Simulation summary

With r2SCAN meta-GGA, we obtain for Y5PtTe4 (space group Fmmm) a density of states within about 0.4 eV of the Fermi level of 0.562 states/eV per atom. With r2SCAN meta-GGA, we obtain for the Ti4WCo3(110) surface (space group P4/mmm) (8.5 Å thick film) a density of states within about 0.2 eV of the Fermi level of 0.857 states/eV per atom. With r2SCAN meta-GGA, we obtain for the Ga4BNP4(010) surface (space group Cm) (5.4 Å thick film) an ionization potential of 5.59 eV. With r2SCAN meta-GGA, we obtain for the (001) surface of VNiGe (space group P21/m) (13.4 Å film) a surface energy of 2.59 J/m2. With SCAN, we obtain for a neutral Au-on-Bi antisite in Mg6AuBi2 (space group P-62m) (27-atom cell) a density of states within about 0.4 eV of the Fermi level of 0.314 states/eV per atom. Calculations on the (001) surface of CrP4 (space group C2/c) (10.6 Å film) with PBEsol+DMFT yield a largest lasting moment of a d shell in the paramagnet of 1.575 μB and a largest instantaneous moment of a d shell of 2.362 μB. With HSEsol, we obtain for the V3Rh2Pt(110) surface (space group P4/mmm) (7.6 Å thick film) a density of states within about 0.2 eV of the Fermi level of 0.743 states/eV per atom. Calculations on the MoSi2-type Au2Al(101) surface (space group I4/mmm) (6.2 Å thick film) with SevenNet-l3i5 (machine-learned potential) yield a surface energy of 0.83 J/m2. With r2SCAN+SOC, we obtain for silver at the tungsten position in monoclinic tungsten diphosphide (1 out of 12) a density of states within about 0.4 eV of the Fermi level of 0.318 states/eV per atom. Calculations on Cr3As (space group Pm-3n) with HSE06 hybrid DFT yield a density of states within about 0.4 eV of the Fermi level of 0.528 states/eV per atom. With r2SCAN+rVV10, we obtain for neutral manganese on the calcium site in a sheet of Ca2MnI6 (calculated in a cell of 36 atoms) an electron affinity of 3.57 eV. Calculations on NbWMoSe6 (space group Cm) with r2SCAN+D3(BJ) yield a density of states within about 0.4 eV of the Fermi level of 0.352 states/eV per atom. Calculations on a neutral missing lanthanum atom (next to 2 Ge and 1 In) in La4InGe (space group P21/m) (calculated in a cell of 24 atoms) with r2SCAN+SOC yield a density of states within about 0.4 eV of the Fermi level of 0.997 states/eV per atom. Calculations on CaAs2 (space group Pnma) with GGA-PBEsol yield a formation energy of -0.76 eV/atom. Calculations on a (11-20)-oriented slab of sodium titanium disulfide (roughly 10 angstroms thick) with GGA-PBEsol yield a lattice constant a of 6.016 Å, a lattice constant b of 6.988 Å, a mean distance to the nearest neighbour of 2.453 Å and a height between the outermost atoms of 9.126 Å. With HSE06 hybrid DFT, we obtain for the K2CaSn2S4(010) surface (space group C2/m) (6.0 Å thick film) an electron affinity of 2.02 eV. Calculations on CoNi (space group P-3m1) with HSE06 hybrid DFT yield a density of states within about 0.2 eV of the Fermi level of 0.397 states/eV per atom, a spin polarisation near the Fermi level of -50.93 % and a largest spin moment on one atom of 2.014 μB. As measured, CoNi (alloy, Fm-3m) has an ordered moment of 1.8 μB (for Co, neutron diffuse scattering). With GGA-PBEsol, we obtain for zinc at the bismuth position in monoclinic Ba2BiSbO6 (1 out of 4) a theoretical widest gap near the Fermi level of 1.738 eV and a theoretical gap between filled and empty levels of 0.000 eV. With HSE03, we obtain for a neutral copper interstitial in NbMo3SSe7 (space group P3m1) (calculated in a cell of 36 atoms) a density of states within about 0.4 eV of the Fermi level of 0.218 states/eV per atom. Calculations on Ca2CuSb (space group I4/mmm) with DFT-LDA yield a volume of 23.5 Å³/atom. Calculations on the TiTaMo2(110) surface (space group Cmcm) (10.3 Å thick film) with r2SCAN+SOC yield a density of states within about 0.2 eV of the Fermi level of 1.124 states/eV per atom. With HSEsol, we obtain for the V2RhGa(100) surface (space group I4/mmm) (8.2 Å thick film) a work function of 4.58 eV. Calculations on Mn23C6 (space group Fm-3m) with DFT-LDA yield a density of states within about 0.4 eV of the Fermi level of 1.325 states/eV per atom, a spin polarisation near the Fermi level of 2.09 % and a largest spin moment on one atom of 0.597 μB. With DFT-LDA, we obtain for Co4ZnGa3 (space group P4/mmm) a density of states within about 0.4 eV of the Fermi level of 0.570 states/eV per atom.